Calculated properties

Q: What does PET-OMat-S (machine-learned potential) give for ordered Zn0.75Hg0.25S (P-43m)?
A: The formation energy referenced to the F-43m phases of ZnS and HgS is 17.48 meV per atom.

Q: What does WC give for Ti2Cd (P63/mmc)?
A: The total magnetic moment per atom is 0.53 μB/atom.

Q: What does MS0 give for Sr2SiO4 (Fddd)?
A: The formation enthalpy is -3.17 eV atom⁻¹.
Experimentally, Sr2SiO4 (phase not stated) has a formation enthalpy of -2304.5 kJ/mol (298 K).

Q: What does r²SCAN+D3(BJ) give for AuNO2F6 (P2/m) (at a pressure of 1.5 GPa)?
A: The lattice parameter a is 4.647 Å, the unit-cell edge length b is 5.466 Å, the cell parameter along the c axis is 4.783 Å, the ρ_calc is 4.885 g cm⁻³, the average nearest-neighbour interatomic distance is 1.668 Å and the distance from gold to the closest atom in its first coordination shell is 1.904 Å.

Q: What does DFT-LDA give for Sn2Bi2Te5 (P-3m1)?
A: The electron band mass is 0.13 m0.

Task: estimate the MS-B86bl result for chalcopyrite CuGaS2 (I-42d).
Answer: atomic volume 18.9 Å^3/atom
Experiment gives CuGaS2 (I-42d) a volume of 18.75 Å³/atom (diffraction).

Q: What does r2SCAN meta-GGA give for ZrAs (R3m)?
A: The near-Fermi-level density of states (DOS, window half-width ≈ 0.2 eV) is 0.255 states/eV per atom, the Fermi-surface average of v_F is 3.169 10⁵ m/s, the intraband plasma frequency ω_p (isotropic average) is 1.710 eV, the bare in-plane plasma frequency ω_p,ab is 1.853 eV, the Drude plasma energy ħω_p along the c axis is 1.380 eV and the ⟨ρλ⟩ (orientational average) is 55.11 10⁻¹⁶ Ω m².

Task: estimate the CAM-B3LYP result for LiInSe2 (R-3m).
Answer: theoretical E_g (direct) 4.528 eV
Experimentally, LiInSe2 (Pna21) has a band gap of 2.8 eV (295 K, optical absorption).

Task: estimate the DFT-LDA result for CsTlI2 (R3m).
Answer: atomic volume 45.4 Å^3/atom

Task: estimate the evGW0@r²SCAN result for wurtzite ZnSe (+1% (11-20) biaxial strain).
Answer: theoretical band gap E_g 2.70 eV
When unstrained ZnSe (wurtzite, P63mc) is measured, the band gap is 2.83 eV (300 K).

Task: estimate the HSE06 hybrid DFT result for Ba2Ga2TaNbO10 (P-1) (-1.2% biaxial strain in the (001) plane).
Answer: theoretical band gap E_g 4.72 eV

Q: What does SCAN+rVV10 give for CsMgP (P4/nmm)?
A: The formation enthalpy is -0.80 eV atom⁻¹.

Task: estimate the PET-OMAD-S (machine-learned potential) result for HgP2 (I4122).
Answer: atomic volume 21.9 Å^3/atom

Task: estimate the SOGGA result for double perovskite LiLa2RuO6 (remark: not the ground state; doubtful: it includes the strain energy of another functional's geometry).
Answer: formation enthalpy -2.50 eV atom⁻¹

Q: What does GGA-PBEsol give for AuIrS2 (R-3m) (+2% uniaxial strain along [0001])?
A: The theoretical E_g (direct) is 1.222 eV.

Q: What does GGA-PBEsol give for Sr4SnTe5 (I4/mmm)?
A: The formation enthalpy is -1.44 eV atom⁻¹.